DFT results

According to DFT-PBEsol, Ti2Sn (P63/mmc) (biaxially strained by +0.5% in the (0001) plane) has a volume of 18 Å³ per atom. When unstrained Ti2Sn (P63/mmc) is measured, the volume is 17.81 Å³/atom (diffraction).
At the DFT (LDA) level, MgGeN2 (P3m1) (+3% uniaxial strain along [0001]) shows a volume of 12 Å³ per atom.
According to RPBE, LaFe2Si2 (I4/mmm) has a volume of 17 Å³ per atom.
At the PET-OMat-S+D3(BJ) (machine-learned potential) level, ordered Mg0.25Zn0.75O (I-42m) (biaxially strained by +1.5% in the (100) plane) shows a volume of 12 Å³ per atom.